Simulation summary

Measurements on BN (hexagonal (layered), P63/mmc) find a smallest direct gap of 6.42 eV (film, 300 K, photocurrent excitation spectroscopy). LDA predicts that r-BN (No. 160) has a theoretical smallest direct gap of 4.597 eV.
PBEsol+D3(BJ) predicts that a sheet of BiSb3Se3Te3 (No. 8) (2 layers) has a theoretical smallest direct gap of 0.373 eV.
PBE predicts that the (010) face of ZnHgCdTe3 (No. 44) (9.2 Å film) has a theoretical smallest direct gap of 1.062 eV.
HSE06 gives the (11-20) face of delafossite CuLaO2 (No. 166) (9.6 Å film) a theoretical smallest direct gap of 3.348 eV.
rev-vdW-DF2 predicts that the (110) face of TaAgS3 (No. 63) (13.2 Å film) (remark: doubtful: the gap is so narrow that the bands may be crossed or inverted) has a theoretical smallest direct gap of 0.399 eV.
When bulk SiO2 (P42/mnm) is measured, the optical gap is 8.75 eV (single crystal, 290 K, optical absorption threshold). r2SCAN gives the (100) face of cristobalite SiO2 (No. 92) (5.0 Å film) a theoretical smallest direct gap of 6.479 eV.
LDA predicts that Ga3P2As (I-4m2) has a theoretical smallest direct gap of 1.178 eV.
r²SCAN+D3(BJ) predicts that TiHf2Se6 (No. 12) has a theoretical smallest direct gap of 0.269 eV.